Task: estimate the PET-OMat-S+D3(BJ) (machine-learned potential) result for LiNbRhTl (No. 216).
Answer: mean atomic volume 16 A^3/atom

Task: estimate the r²SCAN result for LaTaN2O (Fmmm) (+1.5% uniaxial strain along [100]).
Answer: mean atomic volume 13 A^3/atom

Q: What does DFT-LDA give for PbMoF6 (No. 87)?
A: The mean atomic volume is 18 A^3/atom.

Task: estimate the GGA-PBEsol result for Hf4Mn (No. 72) (-0.5% biaxial strain in the (001) plane).
Answer: mean atomic volume 19 A^3/atom

Task: estimate the r2SCAN+D3(BJ) result for KCl2 (No. 12).
Answer: mean atomic volume 31 A^3/atom

Task: estimate the PET-OMat-S (machine-learned potential) result for Hf2AlSi2 (Immm).
Answer: mean atomic volume 17 A^3/atom

Task: estimate the r2SCAN+D3(BJ) result for SnSSe (No. 186).
Answer: mean atomic volume 25 A^3/atom

Task: estimate the AM05+U result for Pb4MgS2Se3 (R-3m).
Answer: mean atomic volume 26 A^3/atom

Q: What does r2SCAN+D3(BJ) give for C6HF5O (No. 9) (-2% uniaxial strain along [100])?
A: The mean atomic volume is 11 A^3/atom.
Experimentally, unstrained C6HF5O (Cc) has a volume of 12.02 Å³/atom (292 K, diffraction).

Task: estimate the r²SCAN result for UFeS3 (Cmcm) (+2.4% uniaxial strain along [001]) (remark: doubtful: it relaxed to a cell whose proportions differ from the given one's by over 8%).
Answer: mean atomic volume 19 A^3/atom

Q: What does PET-MAD-S 1.6 (machine-learned potential) give for Cu3SbTe4 (No. 121)?
A: The mean atomic volume is 28 A^3/atom.

Q: What does MS0 give for MgZrAu (No. 189) (remark: doubtful: it relaxed to a cell whose proportions differ from the given one's by over 8%)?
A: The mean atomic volume is 20 A^3/atom.

Q: What does r²SCAN give for Pb3SeSI2 (No. 8)?
A: The mean atomic volume is 37 A^3/atom.

Task: estimate the r²SCAN result for TaAu2 (No. 71).
Answer: mean atomic volume 17 A^3/atom

Task: estimate the GGA-PBEsol result for CuAlOTe (No. 129).
Answer: mean atomic volume 15 A^3/atom

Q: What does GGA-PBEsol give for Ag5F4I (No. 87) (+1.5% biaxial strain in the (001) plane)?
A: The mean atomic volume is 17 A^3/atom.